Simulation summary

r2SCAN predicts that Sr3N2 [R-3] (at 300 K) has a phonon thermal conductivity along the a axis of 3.7 W m⁻¹ K⁻¹, a κL,b of 3.7 W m⁻¹ K⁻¹ and a lattice part of the thermal conductivity along c of 2.2 W m⁻¹ K⁻¹. r2SCAN predicts that CaGaF5 [C2/c] has a mass-specific isochoric heat capacity at 298 K of 0.715 kJ/(kg K). PBEsol+U predicts that Ni2ScSbO6 [R3] (remark: without LO-TO splitting) has a highest optical phonon frequency at Γ of 686 1/cm. When it is measured, the highest zone-centre phonon is 723 cm⁻¹ (polycrystal, unpolarised Raman). r2SCAN + SOC predicts that conduction-band electrons in SrBr2·H2O [Pnma] has a thermopower at 900 K for a doping level of 1e+18 cm⁻³ of -498 uV/K, a thermopower at 900 K for a doping level of 1e+19 cm⁻³ of -303 uV/K and a thermopower at 900 K for a doping level of 1e+20 cm⁻³ of -136 uV/K.